Crystal & Symmetry & Theory & Result & measured \\
\hline
lithium zirconium nitride & P-3m1 & LDA & calculated E$_g$ (direct) 2.312 eV & - \\
rhombohedral bismuth & - & PW91 & V/N 36.8 Å³/atom & volume 34.99 Å³/atom (4 K, diffraction) \\